crystal	symmetry	case	functional	remark	result	experiment
tetragonal Ta4Nb2Mo5W	I4/mmm, no. 139	-	LDA	-	density of states within about 0.4 eV of the Fermi level 0.721 states/eV per atom	-
tetragonal ordered AgIn0.5Ga0.5Te2	I-42m, no. 121	-	HISS	-	calculated smallest direct gap 0.884 eV	AgIn0.5Ga0.5Te2 (alloy, I-42d): band gap 1.12 eV (film, 295 K, optical absorption edge)
monoclinic CrMoAu10	C2/m, no. 12	-	PET-OMat-S (machine-learned potential)	-	formation energy 0.12 eV/atom	-
Cu3AlS4	I-42m	-	PBEsol	-	volume 17.5 Å³/atom	-
orthorhombic In5Sb3Se3	Pmm2, no. 25	-	PET-MAD-S 1.6 (machine-learned potential)	-	lowest optical phonon at the zone centre (negative if imaginary) 26.44 cm⁻¹	-
orthorhombic ordered Hf0.5Zr1.5CN	Pmmm, no. 47	in the HfTi3C2N2 lattice	HSE06	-	density of states within about 0.2 eV of the Fermi level 0.157 states/eV per atom	-
monoclinic ordered CdS0.25Te0.75	C2/m, no. 12	-	PET-OMat-S (machine-learned potential)	-	volume 27.0 Å³/atom	-
rhombohedral SnPb4Se2Te3	R3m, no. 160	-	PBEsol	without LO-TO splitting	highest zone-center phonon frequency 138 cm-1	-
monoclinic InAl2P2As	Cm, no. 8	-	HSE06	-	calculated band gap 2.20 eV	-
La2Ir2GeSi	P4mm	-	PET-MAD-S 1.6 (machine-learned potential)	-	lowest optical phonon at the zone centre (negative if imaginary) 89.38 cm⁻¹	-
β-SrCN2	-	-	LDA	-	calculated smallest direct gap 4.067 eV	-
CaB2SiO6	R-3	+2% biaxial strain in the (11-20) plane	HSE06	-	calculated smallest direct gap 7.900 eV	-
rhombohedral MgGa2HfO6	R3, no. 146	-	AM05	doubtful	hole mass (harmonic mean over directions) 2.271 m_e	-
monoclinic CH4	C2/c, no. 15	8 GPa	HSE06+D3	-	lattice constant a 6.280 Å; lattice constant b 3.319 Å; lattice constant c 6.277 Å; density 0.948 g/cm³; mean distance to the nearest neighbour 1.080 Å; shortest distance from H to its first shell of neighbours 1.079 Å	-
tetragonal ordered Ba0.5Sr0.5CaSi0.75Ge0.25	I4mm, no. 107	-	HSE06	-	volume 32.8 Å³/atom	-
tetragonal ordered In0.25Ga0.5Al0.25As	I-4, no. 82	-	optB88-vdW	doubtful: it includes the strain energy of another functional's geometry	formation energy -0.35 eV/atom	-